Simulation summary

1. NbSr3O6 in P21/c: DFT-r2SCAN (remark: has imaginary modes; without LO-TO splitting) highest optical phonon frequency at Γ 715 cm-1
2. Ag2Ba2Se3 in C2/m: r2SCAN+rVV10 (remark: without LO-TO splitting) highest optical phonon frequency at Γ 172 cm-1
3. antiperovskite Nd3InN in Pm-3m: DFT-r2SCAN (remark: without LO-TO splitting) highest optical phonon frequency at Γ 356 cm-1
4. Cu2CaSr3O6 in Cm: DFT-r2SCAN (remark: without LO-TO splitting) highest optical phonon frequency at Γ 561 cm-1
5. HgCaO2 in R-3m: DFT-r2SCAN (remark: without LO-TO splitting) highest optical phonon frequency at Γ 667 cm-1
6. AlNdBa2O5 in P21: DFT-r2SCAN (remark: without LO-TO splitting) highest optical phonon frequency at Γ 753 cm-1
7. Al2Sr5As6 in Pbam: r2SCAN+rVV10 (remark: without LO-TO splitting) highest optical phonon frequency at Γ 351 cm-1
8. NbO(PO4) (niobium oxide phosphate) in Pna21: DFT-r2SCAN (remark: without LO-TO splitting) highest optical phonon frequency at Γ 1219 cm-1
9. CdMgSeS in P3m1: r2SCAN+rVV10 (remark: without LO-TO splitting) highest optical phonon frequency at Γ 315 cm-1
10. RbOH (rubidium hydroxide) in Cmc21: DFT-r2SCAN (remark: without LO-TO splitting) highest optical phonon frequency at Γ 3602 cm-1
11. Ca4SiP4 in P42/nmc: DFT-r2SCAN (remark: without LO-TO splitting) highest optical phonon frequency at Γ 455 cm-1
12. Sn2BaS4 in Pnma: r2SCAN+rVV10 (remark: has imaginary modes; without LO-TO splitting) highest optical phonon frequency at Γ 364 cm-1
13. Ag5PS4Cl2 in Amm2: DFT-r2SCAN (remark: without LO-TO splitting) highest optical phonon frequency at Γ 510 cm-1
14. CuFeP2O7 in P1: r2SCAN+U (remark: without LO-TO splitting) highest optical phonon frequency at Γ 1140 cm-1
15. Cu3TaSe2S2 in Cmm2: DFT-r2SCAN (remark: without LO-TO splitting) highest optical phonon frequency at Γ 411 cm-1
16. T′-La2PdO4 in I4/mmm: DFT-r2SCAN (remark: has imaginary modes; without LO-TO splitting) highest optical phonon frequency at Γ 539 cm-1
17. BaTiO3 (barium metatitanate) in P63/mmc: DFT-r2SCAN (remark: has imaginary modes; without LO-TO splitting) highest optical phonon frequency at Γ 771 cm-1 [experiment: BaTiO3 (P4mm): highest zone-centre phonon 515 cm⁻¹ (single crystal, Raman)]
18. Ta4MnS8 in P63/mmc: DFT-r2SCAN (remark: without LO-TO splitting) highest optical phonon frequency at Γ 393 cm-1
19. AlSrGeH in P3m1: DFT-r2SCAN (remark: without LO-TO splitting) highest optical phonon frequency at Γ 1303 cm-1 [experiment: highest zone-centre phonon 1220 cm⁻¹ (powder, FT-IR absorption in a KBr pellet)]
20. MnAu4 in I4/m: DFT-r2SCAN (remark: without LO-TO splitting) highest optical phonon frequency at Γ 159 cm-1
21. PtLaSbO6 in P312: DFT-r2SCAN (remark: without LO-TO splitting) highest optical phonon frequency at Γ 678 cm-1
22. Ba2CuP2O8 in C2/m: DFT-r2SCAN (remark: without LO-TO splitting) highest optical phonon frequency at Γ 1112 cm-1
23. Al2GaSb3 in Cc: r2SCAN+rVV10 (remark: without LO-TO splitting) highest optical phonon frequency at Γ 324 cm-1
24. CrMgBi2O6 in P-1: r2SCAN+U (remark: has imaginary modes; without LO-TO splitting) highest optical phonon frequency at Γ 662 cm-1
25. HfS3 (hafnium trisulphide) in Cmcm: r2SCAN+rVV10 (remark: without LO-TO splitting) highest optical phonon frequency at Γ 529 cm-1 [experiment: HfS3 (monoclinic P2_1/m, P21/m): highest zone-centre phonon 524 cm⁻¹ (single crystal, 300 K, Raman)]
26. Ag2Mn2AlS6 in C2/m: DFT-r2SCAN (remark: without LO-TO splitting) highest optical phonon frequency at Γ 356 cm-1
27. CsPO3 in Pnma: DFT-r2SCAN (remark: has imaginary modes; without LO-TO splitting) highest optical phonon frequency at Γ 1255 cm-1
28. Tm2O3 in Ia-3: DFT-r2SCAN (remark: without LO-TO splitting) highest optical phonon frequency at Γ 615 cm-1 [experiment: highest zone-centre phonon 604 cm⁻¹ (powder, Raman)]
29. ScPSe3S in P-1: r2SCAN+rVV10 (remark: without LO-TO splitting) highest optical phonon frequency at Γ 527 cm-1
30. SrMg2VF8 in Cmmm: r2SCAN+U (remark: without LO-TO splitting) highest optical phonon frequency at Γ 509 cm-1
31. NiTi4S8 in C2/m: DFT-r2SCAN (remark: without LO-TO splitting) highest optical phonon frequency at Γ 398 cm-1
32. AlMoO4 in Cmmm: r2SCAN+U (remark: without LO-TO splitting) highest optical phonon frequency at Γ 851 cm-1